Computed values

NiZn2Al6 in P-62m | r2SCAN | volume 14.9 Å³/atom
trigonal La5YO9 in P3m1 | r2SCAN+rVV10 | volume 15.8 Å³/atom
monoclinic HfZrCo2Cd in C2 | BEEF-vdW | volume 17.1 Å³/atom
rhombohedral Sn3CdSSe3 in R3m | vdW-DF2 (remark: doubtful: the cell's symmetry or starting geometry may have kept it from a lower structure) | volume 30.4 Å³/atom
tetragonal ZrAuGe2 in P4/nmm | BLYP | volume 19.8 Å³/atom
hexagonal NbPdSi in P63/mmc | PBEsol | volume 14.9 Å³/atom
half-Heusler LiZnAs in F-43m | SevenNet-l3i5 (machine-learned potential) | volume 17.8 Å³/atom
tetragonal Y10ZnIn in I4/mmm | LDA | volume 27.5 Å³/atom
tetragonal SrB2C2 in P4/mbm | r2SCAN | volume 11.9 Å³/atom
tetragonal Hf2Zr3Ga in P4/mmm | PET-OMat-S (machine-learned potential) | volume 21.7 Å³/atom
Al5Zn in P-6m2 | PBEsol | volume 16.0 Å³/atom
cubic Ca4Ga6O13 in I-43m | PBEsol | volume 15.7 Å³/atom
trigonal Cd6Se3Te2S in P31m | Stillinger-Weber (force field) | volume 29.1 Å³/atom
orthorhombic BaSb2O6 in Pbam | HISS | volume 13.4 Å³/atom; vs experiment: BaSb2O6 (P-31m): volume 15.59 Å³/atom (294 K, diffraction)
cubic Cu3SbS4 in P-43m, -1.2% uniaxial strain along [111] | PET-OMat-S (machine-learned potential) | volume 19.8 Å³/atom; vs experiment: unstrained Cu3SbS4 (I-42m): volume 19.49 Å³/atom (diffraction)
NaCuHgSnSe4 in I-4, +1.2% biaxial strain in the (110) plane | SevenNet-0 (machine-learned potential) | volume 28.9 Å³/atom
orthorhombic GaAl2Sb3 in C2221 | PBEsol | volume 29.1 Å³/atom
AgInI4 in I-4, at 3 GPa | WC | volume 33.4 Å³/atom
CdHg2Zn2S5 in Imm2 | r2SCAN | volume 23.1 Å³/atom
rhombohedral In3Al4As7 in R3m | PET-OMat-S (machine-learned potential) | volume 26.0 Å³/atom
rhombohedral MgCd3S2Se2 in R3m, -1% biaxial strain in the (0001) plane | r2SCAN+SOC | volume 20.7 Å³/atom
orthorhombic GaAl2PSb2 in Imm2 | r2SCAN | volume 26.1 Å³/atom
Ti4C2PSe in P-6m2 | r2SCAN | volume 13.0 Å³/atom
orthorhombic Ti2V2CN3 in Cmmm | optPBE-vdW | volume 9.4 Å³/atom